First-principles data

| Crystal | Space group | Case | experimental value | Method | Remark | Result |
|---|---|---|---|---|---|---|
| AlB₄P₄Sb | I4̄ | - | - | DD-r2SCANH | - | theoretical direct gap Eg,dir 2.448 eV |
| ordered In₀.₄Al₀.₆N | R3m | pressure: 20 GPa | - | r²SCAN | - | volume strain εV -9.045 % |
| KLi₂F₃ | I4/mmm | - | - | HSE06 | - | average electron effective mass 0.61 m0 |
| KScO₂ | P6₃/mmc | - | - | SevenNet-l3i5 (machine-learned potential) | - | heat of formation -2.77 eV/atom |
| K₂ScSbTe₂S₂ | P2/m | - | - | LDA | - | average electron effective mass 0.39 m0 |
| ordered Zr₁.₅Ti₀.₅PS₂ | Pm | - | - | rev-vdW-DF2 | - | V/N 19.9 Å³/atom |
| TaW₂Mo₅ | I4/mmm | - | - | r2SCAN+SOC | - | V/N 15.9 Å³/atom |
| ordered Ta₀.₅Nb₀.₅C | P6̄m2 | - | - | r2SCAN+SOC | - | V/N 13.1 Å³/atom |
| AgZnScSe₃ | Cm | - | - | HSE06 | - | V/N 26.3 Å³/atom |
| YB₂C₂ | I4/mcm | - | - | r²SCAN | - | heat of formation -0.58 eV/atom |
| Y₂MoNbSi₂ | P4̄m2 | - | - | r2SCAN+D3(BJ)-ATM | doubtful: the cells may be in different spin or electronic states, so their differences needn't come from the stated change | DOS near EF (about ±0.2 eV) 0.416 states/eV per atom |
| Ta₂HfB₆ | P6/mmm | - | - | HSE06 | doubtful: it includes the strain energy of another functional's geometry | heat of formation -0.85 eV/atom |
| PdAu3 | Pmm2 | - | PdAu3 (alloy, Fm-3m): formation enthalpy -32 kJ/mol (298 K, direct reaction calorimetry) | LDA+SOC | doubtful: it includes the strain energy of another functional's geometry | heat of formation -0.02 eV/atom |
| PS | C2/c | at 4 GPa | - | HSE06+D3 | without LO-TO splitting | maximum zone-center phonon frequency (no LO-TO splitting) 500 cm-1 |
| Fe2Si | P-3m1 | +1% biaxial strain in the (0001) plane, other dimensions held | - | TM | - | net magnetization 0.67 Bohr magnetons per atom |
| LaAgNiZn | R3m | - | - | r²SCAN | without LO-TO splitting | maximum zone-center phonon frequency (no LO-TO splitting) 194 cm-1 |